First-principles data

Compound, Symmetry, Case, Method, Remark, Result, measured
Pd5SnSe2, "I4/mmm, No. 139", +1.5% (001) biaxial strain, r2SCAN+D3(BJ), -, ε⊥ (normal to the (001) plane) -1.919 %, -
titanium disulfide (TiS2), "P4_2/mnm, No. 136", at p = 4 GPa, DFT-PBEsol, -, density of states N(E) averaged over approximately EF ± 0.2 eV 0.148 states/eV per atom, -
HfCuAl2, "C2/m, No. 12", -, DFT-HSE06, -, mean atomic volume 16.1 Å3/atom, -
BaCaC4N4S4, "C2, No. 5", -, DFT-PBEsol, -, theoretical VBM–CBM gap 3.40 eV, -
Rb3O4F, "I4/mmm, No. 139", -, DFT-HSE06, -, mean atomic volume 20.7 Å3/atom, -
B2NP, "I-42d, No. 122", -, DFT-PBEsol, -, n∞ (orientational average) 2.802; linear birefringence (e-ray index minus o-ray index) -0.007, -
InAl4SbAs4, "Imm2, No. 44", at p = 6 GPa, DFT-HSE06, -, theoretical VBM–CBM gap 0.89 eV, -
Y3InN, Pm-3m, +2.25% biaxial strain in the (001) plane, PET-OMat-S (machine-learned potential), -, mean atomic volume 23.2 Å3/atom, -
Au5In, "P4/mmm, No. 123", -, DFT-PBEsol, -, (ρλ)_c 11.15 10⁻¹⁶ Ω m², -
rock-salt InP, Fm-3m, -, DFT-r2SCAN, -, shear modulus (VRH average) 45.90 GPa; Young's modulus (Voigt–Reuss–Hill average) 116.5 GPa; second-order elastic constant C11 164.9 GPa; second-order elastic constant C12 43.76 GPa; maximum zone-centre phonon frequency ω_max of the modelled cell 271.7 1/cm; νH 0.269, "InP (F-43m): shear modulus 34.3 GPa (isotropic average of measured elastic constants), Young's modulus 89 GPa, Poisson's ratio 0.36"
B3 lithium chloride, -, -, rSCAN, -, mean atomic volume 20.5 Å3/atom, LiCl (Fm-3m): volume 17.00 Å³/atom (diffraction)
Ca3Fe2PbO9, "P-3m1, No. 164", -, PET-OMat-S (machine-learned potential), doubtful: it relaxed to a cell whose proportions differ from the given one's by over 8%; without LO-TO splitting, maximum zone-center phonon frequency (no LO-TO splitting) 683 1/cm, -
Mg2Zn2SO3, Cm, -, DFT-r2SCAN, -, εs 8.0, -
ReRh2, "Immm, No. 71", -, r2SCAN+rVV10, -, E_f -0.14 eV/atom, -
Cs2Ag2Si3C, "Pmm2, No. 25", -, DFT-PBEsol, -, mean atomic volume 42.8 Å3/atom, -
Ta2Hf2GeSi, "P4mm, No. 99", -, DFT (LDA), -, density of states N(E) averaged over approximately EF ± 0.2 eV 0.645 states/eV per atom, -
La2Ru4Si3GeN2, Amm2, -, DFT-r2SCAN, -, density ρ 7.331 g/cm^3; average nearest-neighbor distance 2.140 angstrom; lattice parameter along the a axis 5.814 angstrom; lattice parameter b 5.807 angstrom; lattice constant c 11.63 angstrom; nearest-neighbor distance averaged over Si atoms 1.738 angstrom, -
C4F12P2, "P-1, No. 2", at p = 1 GPa, HSE06+D3(BJ), -, mean atomic volume 12.9 Å3/atom, -
HfCuSi2, "P4/nmm, No. 129", -1.2% (001) biaxial strain, DFT-HSE06, -, theoretical VBM–CBM gap 0.00 eV, -
CsRbPb2I6, "Pmn2_1, No. 31", -, DFT-r2SCAN, without LO-TO splitting, maximum zone-center phonon frequency (no LO-TO splitting) 117 1/cm, -
GaAl3P3Sb, "Amm2, No. 38", -, BEEF-vdW, without LO-TO splitting, maximum zone-center phonon frequency (no LO-TO splitting) 403 1/cm, -
Ca2MgN2, C2/m, -1% biaxial strain in the (001) plane, DFT-PBEsol, -, lowest zone-centre optic mode frequency (negative when imaginary) 147.6 1/cm, -
TaPt2Se5Te, "Cm, No. 8", -, BEEF-vdW, -, E_f -0.39 eV/atom, -
Mg5SSe4, "R3m, No. 160", -, PET-OMat-S (machine-learned potential), -, shear modulus (VRH average) 15.86 GPa; Young's modulus (Voigt–Reuss–Hill average) 42.69 GPa; second-order elastic constant C11 71.75 GPa; second-order elastic constant C12 35.47 GPa; second-order elastic constant C13 30.87 GPa; second-order elastic constant C33 78.04 GPa, -
zinc-blende GaBi, F-43m, -, DFT-r2SCAN, -, lattice parameter along the a axis 6.354 angstrom; density ρ 7.218 g/cm^3; average nearest-neighbor distance 2.751 angstrom; mean separation ⟨d⟩ between bismuth and its 4 closest neighbors 2.751 angstrom, -
Li7O2Cl3, I4/mmm, -, MACE-MPA-0 (machine-learned potential), -, shear modulus (VRH average) 29.57 GPa; Young's modulus (Voigt–Reuss–Hill average) 74.02 GPa; second-order elastic constant C11 90.94 GPa; second-order elastic constant C12 26.49 GPa; second-order elastic constant C13 31.28 GPa; second-order elastic constant C33 86.89 GPa, -
FrLiCuPo2, I-4m2, -, PET-MAD-S 1.6 (machine-learned potential), doubtful: it relaxed to a cell whose proportions differ from the given one's by over 8%, mean atomic volume 32.8 Å3/atom, -
PbGe8Si3, "P3m1, No. 156", at p = 1 GPa, r2SCAN50, -, theoretical VBM–CBM gap 1.70 eV, -
K2Li4LaAcAs4, "C2/m, No. 12", "+1% biaxial strain in (001), no Poisson relaxation", DFT-r2SCAN, -, average nearest-neighbor distance 2.836 angstrom; shortest La nearest-neighbour distance 3.184 angstrom; longest La bond length in the first coordination shell 3.410 angstrom, -
LiAg2La3O6, "C2/m, No. 12", -, DSH, -, theoretical VBM–CBM gap 5.42 eV, -
CdHgSTe, "R3m, No. 160", -, TM, -, theoretical VBM–CBM gap 0.00 eV, -
Ti2ZnN, P63/mmc, +1% biaxial strain in the (0001) plane, TM, -, density of states N(E) averaged over approximately EF ± 0.2 eV 0.495 states/eV per atom; elastic strain energy 2.386 meV atom⁻¹; average in-plane stress (tensile positive) 3.400 GPa, -